Volume: calculated and measured

### DyH2 (Fm-3m)
| source | value | notes |
|---|---|---|
| PBE | 11.73 Å³/atom | calculated |
| SevenNet-l3i5 (machine-learned potential) | 11.71 Å³/atom | calculated |
| PBEsol | 11.7 Å³/atom | calculated |
| TM | 12.09 Å³/atom | calculated |
| r2SCAN | 11.59 Å³/atom | calculated |
| measured | 11.72 Å³/atom | diffraction |

### MnP-type IrSi (Pnma)
| source | value | notes |
|---|---|---|
| PBE0 | 13.87 Å³/atom | calculated |
| PBEsol | 14 Å³/atom | calculated |
| LDA | 13.8 Å³/atom | calculated |
| r2SCAN0 | 13.75 Å³/atom | calculated |
| MACE-MPA-0 (machine-learned potential) | 14.4 Å³/atom | calculated |
| HSE06 | 13.89 Å³/atom | calculated |
| HSEsol+SOC | 13.68 Å³/atom | calculated |
| PBE | 14.39 Å³/atom | calculated |
| measured | 13.99 Å³/atom | diffraction |

### Ta2Te3 (C2/m)
| source | value | notes |
|---|---|---|
| r2SCAN | 27.67 Å³/atom | calculated |
| r2SCAN+D3 | 26.26 Å³/atom | calculated |
| vdW-DF3-opt2 | 26.05 Å³/atom | calculated |
| optB86b-vdW | 26.2 Å³/atom | calculated |
| r2SCAN+D4 | 26.84 Å³/atom | calculated |
| rev-vdW-DF2 | 26.22 Å³/atom | calculated |
| the learned potential PET-MAD, at its own relaxed structure and not DFT's | 27.93 Å³/atom | calculated |
| LDA | 24.88 Å³/atom | calculated |
| measured | 25.83 Å³/atom | diffraction |

### C2H6OS (P21/c)
| source | value | notes |
|---|---|---|
| r2SCAN+rVV10 | 9.47 Å³/atom | calculated |
| measured | 9.94 Å³/atom | 100 K, diffraction |

### α-ThSi2
| source | value | notes |
|---|---|---|
| r2SCAN | 20.53 Å³/atom | calculated |
| PET-OMat-S (machine-learned potential) | 20.55 Å³/atom | calculated |
| PBEsol | 19.98 Å³/atom | calculated |
| MACE-MPA-0 (machine-learned potential) | 20.3 Å³/atom | calculated |
| r2SCAN+rVV10 | 20.37 Å³/atom | calculated |
| r2SCAN+SOC | 20.49 Å³/atom | calculated |
| PBE | 20.56 Å³/atom | calculated |
| LDA | 19.79 Å³/atom | calculated |
| measured | 20.35 Å³/atom | diffraction |

### Hg2C2S3I4 (P21/c)
| source | value | notes |
|---|---|---|
| r2SCAN+rVV10 | 29.43 Å³/atom | calculated |
| measured | 29.33 Å³/atom | 173 K, diffraction |

### LiGaI3 (P21/m)
| source | value | notes |
|---|---|---|
| PBE | 36.58 Å³/atom | calculated |
| r2SCAN+rVV10 | 33.6 Å³/atom | calculated |
| r2SCAN | 35.3 Å³/atom | calculated |
| measured | 34.32 Å³/atom | diffraction |

### 6-MnP4 (P-1)
| source | value | notes |
|---|---|---|
| r2SCAN | 14.5 Å³/atom | calculated |
| measured | 14.60 Å³/atom | diffraction |